Calculated properties

Calculations on the Ru-Co-Ni compound RuCoNi2 [R3m] with PBEsol yield a formation energy of 0.22 eV atom⁻¹.
Calculations on rock-salt MgSe with PBE+D3 yield a formation energy of -1.26 eV atom⁻¹. In experiments on MgSe (Fm-3m), the formation enthalpy is -272 kJ/mol (NaCl type (B1), 298 K).
Calculations on LaScHf2O7 [Immm] (C2 order with 67% unlike pairs) with r2SCAN (remark: doubtful: it includes the strain energy of another functional's geometry) yield a formation energy of -3.83 eV atom⁻¹.
Calculations on tantalum vanadium selenide (TaVSe5) [Pm] with TPSS (remark: doubtful: it includes the strain energy of another functional's geometry) yield a formation energy of -0.40 eV atom⁻¹.
Calculations on Zn3SSe2 [P3m1] with r2SCAN (remark: doubtful: it includes the strain energy of another functional's geometry) yield a formation energy of -0.89 eV atom⁻¹.
Calculations on In4AlP4As [Cm] with PBE yield a formation energy of -0.30 eV atom⁻¹.
With PBEsol, we obtain for tin carbide (Sn3C) [P-3m1] (remark: doubtful: it includes the strain energy of another functional's geometry) a formation energy of 0.70 eV atom⁻¹.
With PW91, we obtain for rutile-type CrO2 (relaxed from the Pnnm structure) (remark: doubtful: it includes the strain energy of another functional's geometry) a formation energy of -2.01 eV atom⁻¹. Experiment gives it a formation enthalpy of -582.8 kJ/mol (298 K).
With optB88-vdW, we obtain for HfPtSe2Te2 [Pm] a formation energy of -0.68 eV atom⁻¹.
Calculations on CaSnO2Se [Amm2] with r2SCAN (remark: doubtful: it includes the strain energy of another functional's geometry) yield a formation energy of -1.66 eV atom⁻¹.
With LDA, we obtain for scandium aluminum phosphide (ScAlP2) [P3m1] (remark: doubtful: it includes the strain energy of another functional's geometry) a formation energy of -0.69 eV atom⁻¹.
Calculations on gallium aluminum nitride (Ga5AlN6) [Cm] with PBE yield a formation energy of -0.75 eV atom⁻¹.
Calculations on LuCrAsS [P4/nmm] with PBEsol yield a formation energy of -0.85 eV atom⁻¹.
With r2SCAN+D3(BJ), we obtain for CdS [P-6m2] a formation energy of -0.57 eV atom⁻¹. Measurements on CdS (P63mc) find a formation enthalpy of -159.1 kJ/mol (298 K).
With MACE-MPA-0 (machine-learned potential), we obtain for FeSbS4 [Cmmm] a formation energy of -0.06 eV atom⁻¹.
With SevenNet-l3i5 (machine-learned potential), we obtain for calcium lead tin oxide (CaPbSn2O6) [Pmm2] a formation energy of -1.73 eV atom⁻¹.
With r2SCAN+rVV10, we obtain for hafnium titanium silicide (HfTi2Si2) [I4/mmm] a formation energy of -0.65 eV atom⁻¹.
Calculations on strontium tin sulfide (SrSnS3) [P63/mmc] with PBEsol yield a formation energy of -0.94 eV atom⁻¹.
Calculations on CsKAgAuCl6 [P42/mmc] with PBEsol yield a formation energy of -1.10 eV atom⁻¹.
Calculations on Cu3Co [Fm-3m] with r2SCAN (remark: not the ground state) yield a formation energy of 0.15 eV atom⁻¹.
Calculations on the Ir-Co-Ni-Al compound IrCoNiAl3 [P3m1] with MACE-MPA-0 (machine-learned potential) yield a formation energy of -0.72 eV atom⁻¹.
Calculations on magnesium zirconium oxide (Mg3Zr2O7) [I4/mmm] with MACE-MPA-0 (machine-learned potential) yield a formation energy of -2.61 eV atom⁻¹.
Calculations on B2 RuTi [Pm-3m] with SevenNet-l3i5 (machine-learned potential) yield a formation energy of -0.79 eV atom⁻¹. In the lab, it shows a formation enthalpy of -154 kJ/mol, or -0.7981 eV/atom (calorimetry).
With LDA, we obtain for thorium iron nitride (Th2FeN3) [Immm] a formation energy of -1.63 eV atom⁻¹.
With RPBE, we obtain for the In-Ga compound InGa [R-3m] a formation energy of 0.04 eV atom⁻¹.
With PBE+U, we obtain for iron cobalt chromium oxide (FeCoCr4O8) [Imm2] a formation energy of -2.15 eV atom⁻¹.
Calculations on α-W2C [P-3m1] with PET-OMAD-S (machine-learned potential) yield a formation energy of -0.01 eV atom⁻¹. Experiment gives it a formation enthalpy of -26.4 kJ/mol (298 K).
Calculations on PbHf3C2Ge2 [Cmm2] with PBE yield a formation energy of 0.17 eV atom⁻¹.
Calculations on zirconium niobium nitride (ZrNb6N7) [R-3m] with PBEsol yield a formation energy of -1.32 eV atom⁻¹.
Calculations on Ga8Te2Se5S [P3m1] with PET-MAD-S 1.6+D3(BJ) (machine-learned potential) yield a formation energy of -0.62 eV atom⁻¹.
Calculations on monoclinic Ga2O3 with r2SCAN+D3(BJ) (remark: doubtful: it includes the strain energy of another functional's geometry) yield a formation energy of -2.08 eV atom⁻¹. When Ga2O3 (C2/m) is measured, the formation enthalpy is -1089 kJ/mol (298 K, Kubaschewski thermochemical tables).
Calculations on GeSn2ZnO4 [P4/nmm] with LDA (remark: doubtful: it includes the strain energy of another functional's geometry) yield a formation energy of -1.47 eV atom⁻¹.